barium orthosilicate (Ba$_2$SiO$_4$) (P2$_1$/m, No. 11); DFT-PBEsol (remark: doubtful); directionally averaged hole effective mass (harmonic mean) 5.023 m₀
Zn$_7$Se$_6$Te (R3m, No. 160); DFT-PBEsol; formation energy per atom -0.61 eV/atom
corundum-type indium oxide, applied [0001]–[1$\bar{1}$00] shear of +1.5%; PBEsol+D3; theoretical E$_{gap}$ 1.14 eV [experiment: unstrained In2O3 (corundum (α), R-3c): optical gap 3.7 eV]
CSe2 (P42/mnm); optB88-vdW; B$_0$ 7 GPa
davemaoite (calcium metasilicate) (Pm$\bar{3}$m, No. 221), under uniaxial strain of -4.5% in the [001] direction; DFT-HSE06; average volume per atom 9.0 Å³ per atom [experiment: unstrained CaSiO3 (P-1): volume 12.18 Å³/atom (diffraction)]
CdGd$_3$O (R$\bar{3}$m, No. 166), -3% axial strain along [0001] at fixed cross-section; DFT-HSE06; density of states within about 0.4 eV of the Fermi energy 0.470 states/eV per atom; largest local magnetic moment (spin contribution) 7.075 μB
RbNa$_2$AgO$_2$ (I4/mmm, No. 139), at the lattice parameters of CsNa$_2$AgO$_2$; DFT-HSE06; theoretical E$_{gap}$ 2.98 eV
Li$_4$CoN$_2$ (Immm, No. 71); DFT-PBEsol; density of states within about 0.2 eV of the Fermi energy 0.381 states/eV per atom; spin polarization P close to the Fermi level 54.16 %; Voigt–Reuss–Hill shear modulus 28.50 GPa; Young's modulus (Voigt–Reuss–Hill average) 72.35 GPa; ν$_{VRH}$ 0.269; longitudinal sound speed in the polycrystalline material 6.246 km s⁻¹